- 4H-SiC with aluminum doping of 10^20.15 cm⁻³ for a growth temperature of 2000 °C and an anion share of 1: VASP (PBEsol) log10 of the hole concentration in cm⁻³ 19.66, common logarithm of the compensating charge per cubic centimetre 15.96, supersaturation in energy terms -0.379 eV
- 1:1:1 Cl/F/H-terminated diamond (111) surface (ε = +3%): PBEsol ΔE of the grafting reaction 0.796 eV per site
- KLiNb2O4 (P-3m1): r2SCAN atomic volume 11 Å³/atom
- GaPt<sub>2</sub> (Fm-3m), (210) surface plane: PBE γ<sub>surf</sub> 1.2 J/m^2
- rutile-type chromium dioxide: r2SCAN modulus of rigidity (G) 125 GPa, elastic modulus (E) 321 GPa
- NaAs<sub>4</sub>O<sub>6</sub>Br (P6/mmm): HSE06 calculated direct gap E<sub>g</sub>^dir 4.54 eV
- Re<sub>2</sub>ZrBC (Cmcm): the learned potential PET-MAD, at its own relaxed structure and not DFT's MLIP-relaxed volume 12.53 Å³/atom, ML-potential energy of formation for structures optimised with the same potential -0.491 eV per atom, machine-learned force field energy above the hull of competing phases at MLFF-optimised geometries 81 meV/atom
- Ni<sub>2</sub>MgTb<sub>2</sub> (P4/mbm), hydrogen interstitial (H<sub>i</sub>): r2SCAN (remark: 4f moments left out) binding energy E<sub>b</sub> of one inserted H atom 0.60 eV, lattice volume expansion due to a single hydrogen interstitial -1.2 Å³, change in the cell's net magnetic moment due to a single hydrogen interstitial 0.00 μ_B
- RaBa3Cu2Si2 (Pmmn), (001) surface: r2SCAN γ<sub>surf</sub> 0.3 J/m^2
- TlSbO<sub>3</sub> (P-31m): r2SCAN+rVV10 density 5.45 g cm⁻³, signed distance to the hull of all other phases (positive above) 33 meV/atom, cohesive energy of the solid 4.14 eV per atom
- HgLu<sub>2</sub>S<sub>4</sub> (P-1): r2SCAN+rVV10 net spin moment 0.0 Bohr magnetons per atom
- OV⁰ with Ge at three back sites in 3C-SiC strained by (+2%, +2%, −1%): VASP (PBE, k-mesh) ZPL 0.8682 eV, HR factor S 1.00, Stark dipole moment along z -1.03 D
- SnTa<sub>3</sub>Rb<sub>2</sub>Sb<sub>4</sub> (R-3m): r2SCAN+rVV10 atomic volume 29 Å³/atom
- AlInCl<sub>4</sub> (I4<sub>1</sub>/a): r2SCAN+rVV10 atomic volume 28 Å³/atom [lab value: AlInCl4 (Pnma): volume = 29.78 Å³/atom (298 K, diffraction)]
- heavily phosphorus-doped silicon layer (6×10²⁰ cm⁻³, starting thickness 20 nm) on indium-doped material (5×10¹⁷ cm⁻³) after a 0.0029 s hold at 1250 °C: our DFT code (PBEsol) drive-in 7.92 nm, sheet rho 213 Ω/sq, slope of the dopant profile at the junction 0.845 nm/decade, electrically active impurity concentration at the surface 40.5 10¹⁹ cm⁻³
- LiInSe<sub>2</sub> (lithium indium diselenide) (R-3m): HSE06 calculated direct gap E<sub>g</sub>^dir 1.87 eV [lab value: LiInSe2 (Pna21): band gap = 2.85 eV]
- Y2CI2 (R-3m): HSE06 calculated direct gap E<sub>g</sub>^dir 1.56 eV
- PtGe<sub>2</sub> (platinum digermanide) (Pnnm): r2SCAN+rVV10 net spin moment 0.0 Bohr magnetons per atom
- Lu<sub>2</sub>AsTe (R-3m), (10-14) surface plane: PBE γ<sub>surf</sub> 0.6 J/m^2
- Pd<sub>2</sub>LuCa (Fm-3m): PBE atomic volume 21 Å³/atom
- LiSiBO<sub>4</sub> (I-4): an optimally tuned hybrid (PBE-based) calculated E<sub>g</sub>^dir − E<sub>g</sub> (optimally tuned hybrid) 0.52 eV, tuned short-range Fock exchange fraction α 37.2 %, spread of the Wannier function used for tuning 1.63 Å²
- Ta dissolved in Cu at 600°C under −1.5 GPa: PBEsol barriers and modes in the five-frequency model (remark: positive pressure is hydrostatic tension) log₁₀[D<sub>solute</sub>/(cm² s⁻¹)] -13.75
- Be<sub>3</sub>Co (Pm-3m), (111) surface plane, non-spin-polarized: PBE γ<sub>surf</sub> 1.9 J/m^2
- Zr2Ru2PtGe2 (P-4m2): r2SCAN formation energy -0.7 eV per atom